At the PBE level, Cr3CoPdNi (P4mm) (remark: doubtful) shows a theoretical density of 8.329 g/cm3, an average nearest-neighbor distance of 2.494 Å, a unit cell dimension a of 3.068 Å, a lattice constant c of 8.049 Å and a d_avg (Cr site to first-shell neighbours) of 2.539 Å.
According to PBEsol, TiAl2NbCo8 (R3m) has a net magnetization of 0.5 μB/atom.
According to MACE-MPA-0+D3(BJ) (machine-learned potential), a sheet of MoS2 (+1% biaxial strain in its plane) has a lowest q = 0 optical phonon frequency ν_opt (minus sign if imaginary) of 253.5 cm^-1.
According to SCC-DFTB (tight binding), 2H-Si (+4.5% (0001) biaxial strain, out-of-plane dimension fixed) (remark: without LO-TO splitting) has a highest-frequency Γ mode without LO–TO splitting of 487 cm^-1. In the lab, unstrained Si (4-layer polytype, P63/mmc) shows a highest zone-centre phonon of 516 cm⁻¹ (powder, Raman at room temperature).
At the PBE level, cubic perovskite RbGeI3 (pressure: 1 GPa) shows a mean atomic volume of 41 Å^3/atom. As measured, RbGeI3 (Pm-3m) at ambient pressure has a volume of 43.07 Å³/atom (diffraction).
At the PW91 level, HgSO4 (Pmn21) shows a computed VBM–CBM gap of 1.6 eV. In experiments on it, the band gap is 4.13 eV (298 K, UV-Vis-NIR transmittance).
At the MACE-MPA-0 (machine-learned potential) level, LuSi2 (P6/mmm) (under biaxial strain of +1% in the (0001) plane) shows an energy difference ΔE with respect to the unstrained lattice of 2.035 meV/atom and a mean in-plane stress σ∥ (positive = tensile) of 1.792 GPa.
According to PBEsol, KC8 (P6/mmm) (lattice fixed to that of RbC8) has a density of states within about 0.2 eV of the Fermi energy of 0.252 states/eV per atom.
According to PBEsol, ZrTiN2 (Cmmm) (under biaxial strain of +1% in the (010) plane) has a mean atomic volume of 11 Å^3/atom.
At the HSE06 level, KCaZrNbO6 (F-43m) shows a computed smallest direct gap of 3.815 eV.
According to PBEsol, Si3Ge2Sn (Imm2) (under biaxial strain of -1.2% in the (001) plane) (remark: doubtful: the gap is so narrow that the bands may be crossed or inverted) has a computed VBM–CBM gap of 0.1 eV.
According to SevenNet-l3i5 (machine-learned potential), Ti2NbCN2 (P3m1) has a lowest q = 0 optical phonon frequency ν_opt (minus sign if imaginary) of 144.7 cm^-1.